DFT results

rVV10 gives CdCl2-type NiCl$_2$ a crystallographic density D$_x$ of 3.574 g/cc, an avg. NN distance r$_{NN}$ of 2.419 angstrom, an a-axis lattice constant of 3.503 angstrom, a unit-cell edge length c of 17.00 angstrom and an average nearest-neighbor distance at the 6-coordinate Ni site of 2.419 angstrom. In experiments on it, the density is 3.51 g/cm³ (298 K) and a = 3.478, c = 17.41 Å. GGA-PBE predicts that PtNiGe [Amm2] has a crystallographic density D$_x$ of 12.78 g/cc, an avg. NN distance r$_{NN}$ of 2.413 angstrom, an a-axis lattice constant of 3.532 angstrom, a b of 11.03 angstrom, a unit-cell edge length c of 6.532 angstrom and an avg. 1NN shell distance (Pt site) of 2.772 angstrom. GGA-PBE predicts that TaIrO4 [Cmmm] has a crystallographic density D$_x$ of 10.45 g/cc, an avg. NN distance r$_{NN}$ of 2.018 angstrom, an a-axis lattice constant of 6.595 angstrom, a b of 6.672 angstrom, a unit-cell edge length c of 3.159 angstrom and an average nearest-neighbor distance at the 6-coordinate Ir site of 2.049 angstrom. PBE+D3(BJ) predicts that SbVAs2I2 [P-6m2] has a crystallographic density D$_x$ of 5.953 g/cc, an avg. NN distance r$_{NN}$ of 2.832 angstrom, an a-axis lattice constant of 3.780 angstrom, a unit-cell edge length c of 12.99 angstrom and an average nearest-neighbor distance at the 3-coordinate I site of 3.165 angstrom. r²SCAN predicts that ScInAlN$_3$ [P$\bar{3}$m1] (P-3m1 order with 17% unlike pairs) has a crystallographic density D$_x$ of 5.886 g/cc, an avg. NN distance r$_{NN}$ of 2.178 angstrom, an a-axis lattice constant of 3.119 angstrom and a unit-cell edge length c of 30.65 angstrom. GGA-PBE predicts that CoPdSi$_2$ [P2$_1$] has a crystallographic density D$_x$ of 7.310 g/cc, an avg. NN distance r$_{NN}$ of 2.400 angstrom, an a-axis lattice constant of 4.641 angstrom, a b of 4.663 angstrom, a unit-cell edge length c of 4.653 angstrom and a lattice parameter β (conventional cell) of 91.86 degrees. GGA-PBE predicts that BaCo$_2$Bi$_2$O [P4/mmm] has a crystallographic density D$_x$ of 8.396 g/cc, an avg. NN distance r$_{NN}$ of 2.527 angstrom, an a-axis lattice constant of 3.833 angstrom, a unit-cell edge length c of 9.279 angstrom and an average nearest-neighbor distance at the 2-coordinate Co site of 1.916 angstrom. GGA-PBEsol predicts that TaGe [F$\bar{4}$3m] has a crystallographic density D$_x$ of 8.678 g/cc, an avg. NN distance r$_{NN}$ of 2.507 angstrom, an a-axis lattice constant of 5.790 angstrom and an average nearest-neighbor distance at the 4-coordinate Ta site of 2.507 angstrom. rev-vdW-DF2 gives PbSi4C3Ge2 [P3m1] a crystallographic density D$_x$ of 5.418 g/cc, an avg. NN distance r$_{NN}$ of 2.106 angstrom, an a-axis lattice constant of 3.171 angstrom, a unit-cell edge length c of 17.63 angstrom and an avg. 1NN shell distance (Pb site) of 2.434 angstrom. PBE+D3(BJ) gives tetradymite-type Sb$_2$SeTe$_2$ [R$\bar{3}$m] a crystallographic density D$_x$ of 6.463 g/cc, an avg. NN distance r$_{NN}$ of 2.987 angstrom, an a-axis lattice constant of 4.188 angstrom, a unit-cell edge length c of 29.32 angstrom and an average nearest-neighbor distance at the 6-coordinate Sb site of 2.990 angstrom. When it is measured, a = 4.188, c = 29.937 Å (302 K, diffraction). GGA-PBE predicts that Mn2GaAlSn2 [P4mm] (spins alternating (100) planes) has a crystallographic density D$_x$ of 6.689 g/cc and an avg. NN distance r$_{NN}$ of 2.687 angstrom. DFT-LDA predicts that TiNbCo$_6$ [P4/mmm] has a crystallographic density D$_x$ of 9.381 g/cc, an avg. NN distance r$_{NN}$ of 2.474 angstrom, an a-axis lattice constant of 3.528 angstrom, a unit-cell edge length c of 7.031 angstrom and an average nearest-neighbor distance at the 12-coordinate Ti site of 2.476 angstrom. GGA-PBEsol predicts that Ca2TiNbSe6 [P-3m1] has a crystallographic density D$_x$ of 4.942 g/cc, an avg. NN distance r$_{NN}$ of 2.670 angstrom, an a-axis lattice constant of 6.830 angstrom, a unit-cell edge length c of 5.778 angstrom and an average nearest-neighbor distance at the 12-coordinate Ca site of 3.427 angstrom. rev-vdW-DF2 gives SnBiSbTe4 [R3m] a crystallographic density D$_x$ of 6.806 g/cc, an avg. NN distance r$_{NN}$ of 3.073 angstrom, an a-axis lattice constant of 4.402 angstrom, a unit-cell edge length c of 41.86 angstrom and an avg. 1NN shell distance (Te site) of 3.121 angstrom. GGA-PBEsol predicts that Sc6SnB2Sb [P4/mmm] has a crystallographic density D$_x$ of 4.567 g/cc, an avg. NN distance r$_{NN}$ of 2.482 angstrom, an a-axis lattice constant of 4.590 angstrom, a unit-cell edge length c of 9.176 angstrom and an average nearest-neighbor distance at the 12-coordinate Sn site of 3.238 angstrom. GGA-PBEsol predicts that Ag$_3$Hg$_3$Sn$_2$ [Pmm2] has a crystallographic density D$_x$ of 11.43 g/cc, an avg. NN distance r$_{NN}$ of 2.944 angstrom, an a-axis lattice constant of 4.641 angstrom, a b of 6.373 angstrom, a unit-cell edge length c of 5.713 angstrom and an avg. 1NN shell distance (Hg site) of 3.067 angstrom. GGA-PBE predicts that HfWC$_2$ [Imma] has a crystallographic density D$_x$ of 14.14 g/cc, an avg. NN distance r$_{NN}$ of 2.226 angstrom, an a-axis lattice constant of 6.348 angstrom, a b of 8.996 angstrom and a unit-cell edge length c of 6.358 angstrom. r²SCAN gives CSi$_3$ [P3m1] a crystallographic density D$_x$ of 2.714 g/cc, an avg. NN distance r$_{NN}$ of 2.044 angstrom, an a-axis lattice constant of 3.414 angstrom, a unit-cell edge length c of 11.67 angstrom and an average nearest-neighbor distance at the 4-coordinate C site of 2.015 angstrom. r²SCAN predicts that Sr$_2$HfPbO$_6$ [Fm$\bar{3}$m] has a crystallographic density D$_x$ of 7.530 g/cc, an avg. NN distance r$_{NN}$ of 2.235 angstrom, an a-axis lattice constant of 8.337 angstrom and an average nearest-neighbor distance at the 6-coordinate Pb site of 2.121 angstrom. r²SCAN gives TaWNbP$_3$ [Cm] a crystallographic density D$_x$ of 9.919 g/cc, an avg. NN distance r$_{NN}$ of 2.490 angstrom, an a-axis lattice constant of 8.677 angstrom, a b of 3.294 angstrom, a unit-cell edge length c of 6.582 angstrom and a lattice parameter β (conventional cell) of 101.5 degrees. GGA-PBE predicts that LaAl$_2$Pb$_2$ [P$\bar{3}$m1] has a crystallographic density D$_x$ of 6.958 g/cc, an avg. NN distance r$_{NN}$ of 2.974 angstrom, an a-axis lattice constant of 4.943 angstrom, a unit-cell edge length c of 6.848 angstrom and an average nearest-neighbor distance at the 4-coordinate Pb site of 2.888 angstrom. GGA-PBEsol predicts that rock-salt SnSe [Fm-3m] has a crystallographic density D$_x$ of 6.256 g/cc, an avg. NN distance r$_{NN}$ of 2.971 angstrom, an a-axis lattice constant of 5.943 angstrom and an average nearest-neighbor distance at the 6-coordinate Sn site of 2.971 angstrom. As measured, SnSe (Fm-3m) has a = 6.02 Å (cF8). As measured, SnSe (orthorhombic, Pnma) has a density of 6.18 g/cm³. GGA-PBE predicts that SnC [R3m] has a crystallographic density D$_x$ of 6.603 g/cc, an avg. NN distance r$_{NN}$ of 2.201 angstrom, an a-axis lattice constant of 3.595 angstrom, a unit-cell edge length c of 96.93 angstrom and an average nearest-neighbor distance at the 4-coordinate Sn site of 2.202 angstrom. GGA-PBE predicts that In2AlP3 [P3m1] has a crystallographic density D$_x$ of 3.966 g/cc, an avg. NN distance r$_{NN}$ of 2.472 angstrom, an a-axis lattice constant of 4.100 angstrom, a unit-cell edge length c of 10.06 angstrom and an average nearest-neighbor distance at the 4-coordinate P site of 2.513 angstrom.